| Crystal | Space group | Case | Theory | Volume per atom [Å3/atom] | expt. |
|---|---|---|---|---|---|
| Sc2SnO | Pnma | - | r2SCAN+rVV10 | 19.2 | - |
| BaAg$_{2}$ | Imma, orthorhombic | - | DFT-r2SCAN | 28.4 | volume = 28.16 Å³/atom (diffraction) |
| CeSbSe | P4/nmm, tetragonal | - | r2SCAN+rVV10 | 27.0 | - |
| Co2SiO4 | Imma | - | DFT-HSE06 | 9.9 | volume = 9.87 Å³/atom (diffraction) |
| LaSc$_{24}$In$_{7}$S$_{48}$ | R3, rhombohedral | - | r2SCANh | 21.6 | - |
| Sr$_{7}$PbTa$_{16}$O$_{48}$ | Cm, monoclinic | - | HSEsol | 12.9 | - |
| Heusler LaCu$_{2}$In | - | - | DFT-r2SCAN | 20.1 | volume = 20.14 Å³/atom (diffraction) |
| GaHf$_{3}$N$_{2}$ | P6$_{3}$/mmc, hexagonal | - | DFT-r2SCAN | 14.1 | - |
| Ba$_{4}$Sb$_{4}$Te$_{11}$ | Pnnm, orthorhombic | - | r2SCAN+rVV10 | 36.7 | - |
| HfZr5BC5 | C2/m | no spin | DFT-r2SCAN | 13.2 | - |
| Ca$_{4}$MnO$_{5}$ | R$\bar{3}$m, rhombohedral | - | r2SCAN+U | 13.2 | - |
| Si$_{2}$(CN$_{2}$)N$_{2}$ | Aea2, orthorhombic | - | DFT-r2SCAN | 13.2 | - |